Computed values

cubic perovskite PbTiO3 | r2SCAN meta-GGA (remark: without LO-TO splitting) | highest phonon wavenumber at q = 0 (without LO–TO splitting) 491 cm⁻¹ [experimental value: PbTiO3 (tetragonal perovskite, P4mm): highest zone-centre phonon 626.8 cm⁻¹ (ceramic, 300 K, unpolarised Raman)]
Bi2Sb4Se2Te7 (space group Cm) | PET-MAD-S 1.6+D3(BJ) (machine-learned potential) (remark: without LO-TO splitting) | highest phonon wavenumber at q = 0 (without LO–TO splitting) 181 cm⁻¹
C, sheet, +1.6% biaxial strain in its plane | LCBOP (force field) (remark: without LO-TO splitting) | highest phonon wavenumber at q = 0 (without LO–TO splitting) 1405 cm⁻¹
Fe2PtPd (space group Pmmm) | MACE-MPA-0 (machine-learned potential) (remark: without LO-TO splitting) | highest phonon wavenumber at q = 0 (without LO–TO splitting) 203 cm⁻¹
ScInSi2O7 (space group C2) | r2SCAN meta-GGA (remark: without LO-TO splitting) | highest phonon wavenumber at q = 0 (without LO–TO splitting) 1151 cm⁻¹
SrHfC4 (space group C2/m) | PET-OMat-S (machine-learned potential) (remark: without LO-TO splitting) | highest phonon wavenumber at q = 0 (without LO–TO splitting) 1589 cm⁻¹
tausonite (SrTiO3) | DFT (PBEsol) (remark: without LO-TO splitting) | highest phonon wavenumber at q = 0 (without LO–TO splitting) 533 cm⁻¹ [experimental value: highest zone-centre phonon 546 cm⁻¹ (cubic perovskite, earlier experimental reports)]
B5N2P3 (space group Imm2) | DFT (PBE) (remark: without LO-TO splitting) | highest phonon wavenumber at q = 0 (without LO–TO splitting) 951 cm⁻¹
CoAg (space group P-6m2) | SevenNet-l3i5 (machine-learned potential) (remark: without LO-TO splitting) | highest phonon wavenumber at q = 0 (without LO–TO splitting) 238 cm⁻¹
WSeTe, two-dimensional (2D) nanosheet | r2SCAN meta-GGA (remark: without LO-TO splitting) | highest phonon wavenumber at q = 0 (without LO–TO splitting) 281 cm⁻¹
OsGe (space group P213), +0.8% biaxial strain in the (111) plane | PET-OMAD-S+D3(BJ) (machine-learned potential) (remark: without LO-TO splitting) | highest phonon wavenumber at q = 0 (without LO–TO splitting) 315 cm⁻¹
HfO2 (space group P42/mnm), on the lattice of TiO2 | PET-MAD-S 1.6 (machine-learned potential) (remark: without LO-TO splitting) | highest phonon wavenumber at q = 0 (without LO–TO splitting) 1034 cm⁻¹ [experimental value: unstrained HfO2 (P21/c): highest zone-centre phonon 773 cm⁻¹ (Raman scattering)]
Ga (space group Cmce) | DFT (PBE) (remark: without LO-TO splitting) | highest phonon wavenumber at q = 0 (without LO–TO splitting) 222 cm⁻¹ [experimental value: highest zone-centre phonon 246 cm⁻¹ (Raman scattering)]
BaAuInAs2 (space group P3m1) | MACE-MPA-0 (machine-learned potential) (remark: without LO-TO splitting) | highest phonon wavenumber at q = 0 (without LO–TO splitting) 159 cm⁻¹
Al4As3Sb (space group R3m), +1% biaxial strain in the (0001) plane | PET-OMAD-S (machine-learned potential) (remark: without LO-TO splitting) | highest phonon wavenumber at q = 0 (without LO–TO splitting) 358 cm⁻¹
AlB2N2P (space group Cm), -1% uniaxial strain along [001] | PBE+D3(BJ) (remark: without LO-TO splitting) | highest phonon wavenumber at q = 0 (without LO–TO splitting) 1378 cm⁻¹
hexagonal La2O3 (space group P-3m1), +2% uniaxial strain along [11-20] | MACE-MPA-0 (machine-learned potential) (remark: without LO-TO splitting) | highest phonon wavenumber at q = 0 (without LO–TO splitting) 410 cm⁻¹ [experimental value: unstrained La2O3 (P-3m1): highest zone-centre phonon 408 cm⁻¹ (single crystal, Raman spectroscopy)]
NbSe2, sheet | GFN1-xTB (tight binding) (remark: without LO-TO splitting) | highest phonon wavenumber at q = 0 (without LO–TO splitting) 265 cm⁻¹
GeSiO4 (space group Cmmm), +3% biaxial strain in the (001) plane, other dimensions held | DFT (PBEsol) (remark: without LO-TO splitting) | highest phonon wavenumber at q = 0 (without LO–TO splitting) 802 cm⁻¹
La2ScGaO6 (space group P4/mmm) | DFT (PBE) (remark: without LO-TO splitting) | highest phonon wavenumber at q = 0 (without LO–TO splitting) 714 cm⁻¹
PbMgSSe (space group R3m) | BLYP (remark: without LO-TO splitting) | highest phonon wavenumber at q = 0 (without LO–TO splitting) 309 cm⁻¹
ZnCdC2O6 (space group R-3) | DFT (PBEsol) (remark: without LO-TO splitting) | highest phonon wavenumber at q = 0 (without LO–TO splitting) 1395 cm⁻¹
HfGe2SiO8 (space group Cmmm) | DFT (PBEsol) (remark: without LO-TO splitting) | highest phonon wavenumber at q = 0 (without LO–TO splitting) 853 cm⁻¹
w-InN | DFT (PBEsol) (remark: without LO-TO splitting) | highest phonon wavenumber at q = 0 (without LO–TO splitting) 561 cm⁻¹ [experimental value: InN (F-43m): highest zone-centre phonon 457 cm⁻¹ (film, Raman scattering)]